First-principles data

| compound | symmetry | system | functional | result | measured |
|---|---|---|---|---|---|
| BaMg3O4 | Cmmm | - | mBEEF | calculated lowest direct band-gap energy E_dir 3.168 eV | - |
| C2H6N4Se2 | P21/c | under an applied pressure of 3 GPa | r²SCAN+D3(BJ) | calculated lowest direct band-gap energy E_dir 1.268 eV | - |
| S | Pnnm | +2.4% biaxial (010) strain at constant perpendicular cell length | HSE06+D3(BJ) | calculated lowest direct band-gap energy E_dir 3.422 eV | - |
| InBiV2O8 | I-4 | - | HSE06 | calculated lowest direct band-gap energy E_dir 3.639 eV; hole effective mass (harmonic mean over directions) 2.897 m_e | - |
| Ga8TeSe4S3 | P3m1 | - | mBEEF | calculated lowest direct band-gap energy E_dir 0.681 eV | - |
| C7H9N | Fdd2 | - | LDA | calculated lowest direct band-gap energy E_dir 3.855 eV | - |
| SrLaZnNbO6 | P1 | cell parameters taken from BaLaZnNbO6 | PBEsol | calculated lowest direct band-gap energy E_dir 3.337 eV | - |
| Cs3AlF6 | I4/m | - | GW (G₀W₀@HSE06) | calculated lowest direct band-gap energy E_dir 10.48 eV | - |
| dimorphite (As4S3) | Pnma | at 2 GPa | PBE0 | calculated lowest direct band-gap energy E_dir 3.161 eV | - |
| BaCaSr2Zn2Bi4 | Cm | (001) in-plane biaxial strain of -1.5% | HSE06 | calculated lowest direct band-gap energy E_dir 0.281 eV | - |
| BaPbSc4O8 | F-43m | - | GW (G₀W₀@r²SCAN) | calculated lowest direct band-gap energy E_dir 4.142 eV | - |
| Na5CuO2Te | P4/mmm | +2.4% shear strain between [100] and [001] | DD-r²SCANH | calculated lowest direct band-gap energy E_dir 3.825 eV | - |
| C6H14P4O4Te2 | P-1 | (001) in-plane biaxial strain of +1.2% | HSE06+D3(BJ) | calculated lowest direct band-gap energy E_dir 1.287 eV; hole effective mass (harmonic mean over directions) 2.005 m_e | - |
| BiAs7S12 | Pm | - | HSE06+D3(BJ) | calculated lowest direct band-gap energy E_dir 1.672 eV | - |
| Sr2SnO4 | P42/ncm | uniaxially strained by -0.5% along [001] | PBEsol0 | calculated lowest direct band-gap energy E_dir 5.270 eV; median optical transition energy 11.37 eV | unstrained Sr2SnO4 (Cmce): optical gap 4.6 eV (roughly, at an unstated temperature, by optical absorption) |
| In6TeSe2S3 | P3m1 | - | HSE06+D3 | calculated lowest direct band-gap energy E_dir 0.753 eV | - |
| Hf2FePtSb2 | I-42d | (001) in-plane biaxial strain of -2.4% | PBEsol | calculated lowest direct band-gap energy E_dir 1.463 eV | - |
| C6H12N2PdS4 | P-1 | -3% biaxial (100) strain at constant perpendicular cell length | HSE06+D3 | calculated lowest direct band-gap energy E_dir 3.531 eV; E_strain 2.863 meV/atom; avg. in-plane stress (+ = tension) -1.162 GPa | - |
| Ba3Sr2ZnO6 | C2 | - | HSE06 | calculated lowest direct band-gap energy E_dir 4.193 eV | - |
| TiSnPtS6 | P-31c | - | r²SCAN+rVV10 | calculated lowest direct band-gap energy E_dir 0.995 eV | - |
| ordered CdSe0.2Te0.8 | I-4 | - | PBE0@PBE | calculated lowest direct band-gap energy E_dir 1.945 eV | CdSe0.2Te0.8 (alloy, F-43m): band gap 1.43 eV (photoluminescence) |
| CsZnAlP2 | C2/m | - | HSEsol | calculated lowest direct band-gap energy E_dir 2.129 eV | - |
| body-centered cubic SF6 | - | - | LDA (VWN) | calculated lowest direct band-gap energy E_dir 6.591 eV | - |
| Ag4CuCl5 | R3m | (0001) in-plane biaxial strain of +1.6% | AM05 | calculated lowest direct band-gap energy E_dir 0.645 eV | - |
| C2H8FN4O4P | Cc | under an applied pressure of 4.5 GPa | DSH | calculated lowest direct band-gap energy E_dir 8.861 eV | - |
| BaAl2ZrO6 | P21/c | under an applied pressure of 10 GPa | HSE06 | calculated lowest direct band-gap energy E_dir 5.716 eV | - |
| chalcopyrite AgGaTe2 | - | - | HSE06@PBE | calculated lowest direct band-gap energy E_dir 1.079 eV | band gap 1.32 eV |
| BaLaCuS2Se | Cmcm | (100) in-plane biaxial strain of -1.5% | r2SCAN | calculated lowest direct band-gap energy E_dir 1.767 eV | - |
| In3Se2S | P3m1 | under an applied pressure of 3 GPa | HSE06+D3 | calculated lowest direct band-gap energy E_dir 1.368 eV | - |
| SrMg2Te3 | P-3m1 | - | HSE12s | calculated lowest direct band-gap energy E_dir 2.335 eV; median optical transition energy 5.154 eV | - |
| anti-CdCl2-type Cs2O | - | +3% biaxial (0001) strain at constant perpendicular cell length | PBE0@PBE | calculated lowest direct band-gap energy E_dir 3.462 eV | unstrained Cs2O (R-3m): smallest direct gap 2.2 eV (powder, 4.2 K, optical absorption) |
| C9H5N | P-1 | under an applied pressure of 1 GPa | HSE06+D3(BJ) | calculated lowest direct band-gap energy E_dir 3.944 eV | - |